Crystal; Space group; Method; Cell volume per atom [Å^3/atom]; measured
BiScO3; R-3, No. 148; r2SCAN+D3(BJ); 14; BiScO3 (C2): volume 13.73 Å³/atom (diffraction)
CdZnTe2; P3m1; MACE-MPA-0 (machine-learned potential); 33; -
LaCuAl5; P4/mmm, No. 123; DFT (PBEsol); 19; -
LaCo2B2; I4/mmm, No. 139; r2SCAN meta-GGA; 13; -
ScTa5; P-62m, No. 189; PET-OMAD-S (machine-learned potential); 18; -
ordered SnS0.4Se0.4Te0.2; R3m, No. 160; r2SCAN meta-GGA; 28; -
Rb4SnP2; R-3m, No. 166; optB88-vdW; 41; -
ordered Rb0.5K0.5Se3; C2/m, No. 12; r2SCAN meta-GGA; 32; -
Ba2LaPdO6; Fm-3m, No. 225; DFT (PBEsol); 15; -
Ti5Ga; Cmmm; PET-OMat-S (machine-learned potential); 17; -
Ti2Mo2C3N; Cmmm, No. 65; r2SCAN meta-GGA; 10; -
face-centered cubic Pd; -; r2SCAN meta-GGA; 15; volume 14.75 Å³/atom (diffraction)